{"compound": "yellow-phase CsSnI3", "space_group": "Pnma", "method": "HSEsol", "mean atomic volume [A^3/atom]": 43.0, "expt.": "volume = 43.59 Å³/atom (300 K, diffraction)"}